trigonal BaRuPtO6(11-20) (No. 149), 7.9 Å film
functional: r2SCAN+rVV10
magnetization M: 0.2 μ_B/atom

orthorhombic MoCo3 (No. 59)
functional: PET-OMat-S (machine-learned potential)
mean atomic volume: 12 A^3/atom
expt.: MoCo3 (P63/mmc): volume = 11.69 Å³/atom (diffraction)

orthorhombic IrCoNiAl3(010) (No. 38), 4.1 Å film
functional: r²SCAN
average nearest-neighbour interatomic distance: 2.486 Å
film thickness measured between the outermost atomic centers: 2.141 Å
smallest interatomic separation: 2.462 Å

orthorhombic ZnTe(010) (No. 59), 19.8 Å film
functional: r²SCAN
conduction band minimum below the vacuum level: 3.4 eV
expt.: ZnTe (cubic, F-43m): electron affinity = 3.5 eV

ThPt2B2C (I4/mmm), (100) surface, 3.8 Å film
functional: GGA-PBEsol
surface energy γ: 2.0 J m-2

spinel Ni2GeO4, Bi_Ni, 1 in 8
functional: HSE
remark: doubtful: it includes the strain energy of another functional's geometry
substitution energy: 5.3 eV

trigonal InGa3Se2S2 (No. 164), Ge_Ga (next to 1 Ga and 3 Se), 1 in 18
functional: r2SCANh
remark: doubtful
theoretical widest gap in the density of states around EF: 0.949 eV
net spin magnetisation per cell: 1 Bohr magnetons

hexagonal HfRuGa (No. 189)
functional: SevenNet-l3i5 (machine-learned potential)
bulk elastic modulus: 184 GPa

2H-BaNiO3 (P63/mmc), (11-20) surface, 8.4 Å film
functional: vdW-DF2
conduction band minimum below the vacuum level: 4.6 eV

Mg2GaAlIn2O8 (Cm)
functional: MACE-MPA-0 (machine-learned potential)
ΔHf: -2.3 eV/atom

tetragonal SrRu2GeP (No. 107), Ca_Sr, 11.1% Ca
functional: BEEF-vdW
DOS within ~0.4 eV of EF: 0.478 states/eV per atom

trigonal Ca2PbI6 (No. 162), neutral H_i, 27-atom cell, from the pure elements
functional: LDA
remark: doubtful: it includes the strain energy of another functional's geometry
E_f: 1.9 eV

cubic BaSnO3 (No. 221), Si_Sn, 12.5% Si
functional: GGA-PBEsol
theoretical widest gap in the density of states around EF: 0.675 eV
theoretical HOMO-LUMO energy gap ΔEHL: 0.675 eV
expt.: undoped BaSnO3 (perovskite, Pm-3m): band gap = 3.0 eV (approximate)

tetragonal Sr2IrN2 (No. 139), neutral V_Sr, 25-atom cell, from the pure elements
functional: vdW-DF2
remark: doubtful: it includes the strain energy of another functional's geometry
E_f: 2.8 eV

Al7P2As5 (I-4m2)
functional: r2SCAN+D3(BJ)-ATM+SOC
theoretical widest gap in the density of states around EF: 1.700 eV
theoretical HOMO-LUMO energy gap ΔEHL: 1.700 eV

orthorhombic CoNiGe4 (No. 69), neutral V_Ni, 24-atom cell
functional: r²SCAN
DOS within ~0.4 eV of EF: 0.384 states/eV per atom